We ran DFT-PBEsol on Fe5Co4Ni (R-3m) and found that its lattice constant a is 3.958 Å, its c is 24.22 Å, its crystallographic density Dx is 8.697 g/cm^3, its mean NN distance is 2.409 Å, its d_min(Ni–first shell) is 2.430 Å and its longest Ni bond length in the first coordination shell is 2.436 Å.
We ran DFT-PBEsol on CaCdTe2Se8 (I-4) (at 4 GPa) and found that its lattice constant a is 6.181 Å, its c is 15.41 Å, its crystallographic density Dx is 5.865 g/cm^3, its mean NN distance is 2.660 Å and its Cd-site bond length averaged over the 8 nearest neighbours is 2.844 Å.
When NaMoO3 (R-3c) is calculated with DFT-PBEsol, the lattice constant a is 5.443 Å, the c is 13.35 Å, the crystallographic density Dx is 4.855 g/cm^3, the mean NN distance is 2.059 Å, the d_min(Mo–first shell) is 1.931 Å and the longest Mo bond length in the first coordination shell is 1.931 Å.
We ran PBE+D3(BJ) on NbWMo2S8 (Cm) (at 4.5 GPa) and found that its lattice constant a is 23.60 Å, its unit-cell parameter b is 3.152 Å, its c is 5.464 Å, its crystallographic density Dx is 6.090 g/cm^3, its mean NN distance is 2.395 Å and its d_min(Mo–first shell) is 2.391 Å.
Experiment gives TaCo2 (α, MgZn2 type, P63/mmc) a = 4.797, c = 7.827 Å (X-ray diffraction) and a density of 12.73 g/cm³ (X-ray density, X-ray diffraction). We ran DFT-PBE on C14 Laves phase TaCo2 (no spin) and found that its lattice constant a is 4.750 Å, its c is 7.753 Å, its crystallographic density Dx is 13.10 g/cm^3 and its mean NN distance is 2.501 Å.
When SnSi6C7 (R3m) (at 4 GPa) is calculated with DFT-PBE, the lattice constant a is 3.144 Å, the c is 54.27 Å, the crystallographic density Dx is 3.981 g/cm^3, the mean NN distance is 1.894 Å, the d_min(Sn–first shell) is 2.046 Å and the longest Sn bond length in the first coordination shell is 2.194 Å.
In experiments on Ti3Sn (Cmcm), a = 5.87, b = 10.37, c = 4.76 Å (93 K, powder X-ray diffraction, on the paper's own axes). In experiments on unstrained Ti3Sn (P63/mmc), the density is 6 g/cm³. When orthorhombic Ti3Sn (+2% uniaxial strain along [010]) is calculated with DFT-r2SCAN, the lattice constant a is 5.701 Å, the unit-cell parameter b is 10.71 Å, the c is 4.712 Å, the crystallographic density Dx is 6.056 g/cm^3, the mean NN distance is 2.803 Å and the d_min(Ti–first shell) is 2.751 Å.
We ran DFT-PBEsol on GaAl3O6 (Cm) (-1.5% biaxial strain in the (001) plane) and found that its lattice constant a is 11.78 Å, its unit-cell parameter b is 2.916 Å, its c is 5.733 Å, its crystallographic density Dx is 4.284 g/cm^3, its mean NN distance is 1.793 Å and its d_min(O–first shell) is 1.754 Å.
We ran DFT-PBEsol on In2GaPAs2 (Immm) and found that its lattice constant a is 3.854 Å, its unit-cell parameter b is 5.525 Å, its c is 11.63 Å, its crystallographic density Dx is 6.442 g/cm^3, its mean NN distance is 2.668 Å and its d_min(In–first shell) is 2.690 Å.
When TaNbC2 (Cm) is calculated with DFT-PBE, the lattice constant a is 10.51 Å, the unit-cell parameter b is 3.172 Å, the c is 8.944 Å, the crystallographic density Dx is 10.99 g/cm^3, the mean NN distance is 2.229 Å and the conventional unit cell angle β is 115.2 degrees.
We ran PBE+D3(BJ) on Hf2SSe2Te (P3m1) (+1.2% biaxial strain in the (0001) plane) and found that its lattice constant a is 3.755 Å, its c is 12.27 Å, its crystallographic density Dx is 7.477 g/cm^3, its mean NN distance is 2.666 Å, its d_min(Te–first shell) is 2.878 Å and its longest Te bond length in the first coordination shell is 2.878 Å.
We ran DFT-PBEsol on TaVO5 (Pm) (at 6 GPa) and found that its lattice constant a is 3.710 Å, its unit-cell parameter b is 3.565 Å, its c is 6.123 Å, its crystallographic density Dx is 6.418 g/cm^3, its mean NN distance is 1.818 Å and its d_min(O–first shell) is 1.678 Å.